Simulation summary

In3 S2 Sb1 Se4 (Cm, No. 8) (uniaxial strain ∥ [100]: +1%) was studied in PBE+D3(BJ), where its unit-cell edge length a equals 6.976 Å, its lattice constant b equals 3.905 Å, its unit cell dimension c equals 18.52 Å, its density equals 5.569 g/cm^3, its average nearest-neighbour interatomic distance equals 2.652 Å and its minimum first-shell distance around In equals 2.528 Å.

α-quartz silica (P3221, No. 154) (under 5 GPa) was studied in DFT-PBE, where its unit-cell edge length a equals 4.813 Å, its unit cell dimension c equals 5.350 Å, its density equals 2.788 g/cm^3, its average nearest-neighbour interatomic distance equals 1.620 Å, its minimum first-shell distance around O equals 1.620 Å and its maximum first-shell bond length around oxygen equals 1.627 Å. When SiO2 (α-quartz, P3121) at ambient pressure is measured, a = 4.91, c = 5.371 Å (polycrystal, natural mineral in ore, XRD Rietveld refinement). When SiO2 (β-quartz (low-temperature form, trigonal), P3121) at ambient pressure is measured, the density is 2.65 g/cm³ (293 K).

S2 Se2 Sn1 V1 (P3m1, No. 156) was studied in PBE+D3(BJ), where its unit-cell edge length a equals 3.549 Å, its unit cell dimension c equals 11.78 Å, its density equals 5.064 g/cm^3, its average nearest-neighbour interatomic distance equals 2.519 Å, its minimum first-shell distance around S equals 2.395 Å and its maximum first-shell bond length around sulfur equals 2.557 Å.

Cd1 Co3 N1 (Pm-3m, No. 221) (spin polarisation off) was studied in DFT-PBEsol, where its unit-cell edge length a equals 3.767 Å, its density equals 9.421 g/cm^3 and its average nearest-neighbour interatomic distance equals 2.039 Å. Experimentally, Cd1 Co3 N1 (Pm-3m) has a = 3.842 Å (powder XRD).

Fe7Ge4 (P-6m2) was studied in DFT-PBE, where its unit-cell edge length a equals 4.064 Å, its unit cell dimension c equals 9.945 Å, its density equals 7.956 g/cm^3, its average nearest-neighbour interatomic distance equals 2.392 Å, its minimum first-shell distance around Ge equals 2.346 Å and its maximum first-shell bond length around germanium equals 2.675 Å.

Within PBE+U, Li2La2V3O10 (I4/mmm) is found to have a unit-cell edge length a of 3.917 Å and a unit cell dimension c of 26.21 Å.

Cd1 Eu1 Pd1 (Pnma, No. 62) was studied in PBE+U, where its unit-cell edge length a equals 7.647 Å, its lattice constant b equals 4.414 Å and its unit cell dimension c equals 8.813 Å. When it is measured, a = 7.459, b = 4.398, c = 8.637 Å (diffraction, on the paper's own axes).

Ag3 Bi2 In3 (Pm, No. 6) (under 6 GPa) was studied in DFT-r2SCAN, where its unit-cell edge length a equals 5.624 Å, its lattice constant b equals 4.579 Å, its unit cell dimension c equals 7.048 Å, its density equals 10.03 g/cm^3, its average nearest-neighbour interatomic distance equals 2.849 Å and its minimum first-shell distance around Ag equals 2.782 Å.

C4 Hf1 Mo1 Ta2 (R3m, No. 160) (uniaxial strain ∥ [1-100]: +1.5%) was studied in DFT-r2SCAN, where its unit-cell edge length a equals 3.200 Å, its unit cell dimension c equals 30.90 Å, its density equals 12.56 g/cm^3, its average nearest-neighbour interatomic distance equals 2.228 Å, its minimum first-shell distance around Hf equals 2.269 Å and its maximum first-shell bond length around hafnium equals 2.305 Å.

Within DFT-PBEsol, Sb2 Sr1 Zn2 (P-3m1, No. 164) (under 2 GPa) is found to have a unit-cell edge length a of 4.421 Å, a unit cell dimension c of 7.486 Å, a density of 6.054 g/cm^3, an average nearest-neighbour interatomic distance of 2.773 Å, a minimum first-shell distance around Zn of 2.654 Å and a maximum first-shell bond length around zinc of 2.738 Å. As measured, Sb2 Sr1 Zn2 (P-3m1) at ambient pressure has a = 4.5, c = 7.716 Å (polycrystal, powder X-ray diffraction).

ordered Zr0.5Ti0.5Si (Pmn21, No. 31) (biaxial ε∥ = -1.6%, (001) plane) was studied in DFT-PBE, where its unit-cell edge length a equals 3.668 Å, its lattice constant b equals 6.663 Å, its unit cell dimension c equals 5.227 Å, its density equals 5.077 g/cm^3, its average nearest-neighbour interatomic distance equals 2.523 Å and its minimum first-shell distance around Zr equals 2.697 Å.

Within DFT-r2SCAN, BaTiO3 (barium titanate) (I4/m, No. 87) (biaxial ε∥ = +1%, (001) plane) is found to have a unit-cell edge length a of 12.73 Å, a unit cell dimension c of 3.819 Å, a density of 5.008 g/cm^3, an average nearest-neighbour interatomic distance of 1.979 Å, a minimum first-shell distance around O of 1.808 Å and a maximum first-shell bond length around oxygen of 1.976 Å. When unstrained BaTiO3 (tetragonal, P4mm) is measured, the density is 6.02 g/cm³ (calculated from crystal structure).

ordered Sn0.5Si0.5O2 (Cmmm, No. 65) (biaxial ε∥ = -0.75%, (001) plane) was studied in DFT-PBE, where its unit-cell edge length a equals 6.280 Å, its lattice constant b equals 6.457 Å, its unit cell dimension c equals 2.994 Å, its density equals 5.765 g/cm^3, its average nearest-neighbour interatomic distance equals 1.848 Å and its minimum first-shell distance around Sn equals 2.036 Å.

Within DFT-r2SCAN, Cl6 Cs1 Cu2 Li1 (I-4m2, No. 119) (under 1.5 GPa) is found to have a unit-cell edge length a of 6.754 Å, a unit cell dimension c of 9.879 Å, a density of 3.535 g/cm^3 and an average nearest-neighbour interatomic distance of 2.484 Å.

Within DFT-PBE, Ge1 O7 Si1 Y2 (Cm, No. 8) (uniaxial strain ∥ [001]: -0.75%) is found to have a unit-cell edge length a of 6.994 Å, a lattice constant b of 9.180 Å, a unit cell dimension c of 4.857 Å, a density of 4.255 g/cm^3, an average nearest-neighbour interatomic distance of 1.795 Å and a minimum first-shell distance around Si of 1.645 Å.

Within DFT-PBE, VTaCSi (R3m) (+2.4% biaxial strain in the (0001) plane) is found to have a unit-cell edge length a of 3.113 Å, a unit cell dimension c of 18.97 Å, a density of 8.510 g/cm^3, an average nearest-neighbour interatomic distance of 2.241 Å, a minimum first-shell distance around Ta of 2.180 Å and a maximum first-shell bond length around tantalum of 2.180 Å.